Computed values

formula & space group & theory & incompressibility [GPa] & experimental value \\
\hline
hexagonal Mg2Ni & P6222 & DFT-r2SCAN & 71 & - \\
LaCu2NiFe4O12 & Immm & r2SCAN+U & 205 & - \\
Cu5Sn4Bi2 & P-3m1 & r2SCAN+rVV10 & 73 & - \\
RbCa2Ta3O10 (rubidium calcium tantalate) & P21/c & DFT-r2SCAN & 90 & - \\
Mg8ScZr7N16 & P-42m & DFT-r2SCAN & 195 & - \\
Ti7Cl16 & P21/c & r2SCAN+U & 15 & - \\
CaScNiGa3 & I-4m2 & DFT-r2SCAN & 68 & - \\
4H-indium arsenide & - & r2SCAN+rVV10 & 60 & InAs (4-coordinated, F-43m): bulk modulus 59.2 GPa \\
Fe2NiAl3 & P2/m & DFT-r2SCAN & 135 & - \\
Ba3Sn2RuO9 & P4/mmm & DFT-r2SCAN & 163 & - \\
La4Ac2CuW2O13Cl5 & P-1 & r2SCAN+rVV10 & 104 & - \\
Hf19C16As4 & P-3m1 & r2SCAN+rVV10 & 217 & - \\
GaN (gallium nitride) & P63/mmc & DFT-r2SCAN & 166 & GaN (P63mc): bulk modulus 210 GPa (isotropic average of measured elastic constants) \\
Sc4Ir3Cd2 & I4/mmm & DFT-r2SCAN & 111 & - \\
AgPdO2 & Pmmm & DFT-r2SCAN & 136 & - \\
Ca2Bi12Se7S14 & R-3 & r2SCAN+rVV10 & 37 & - \\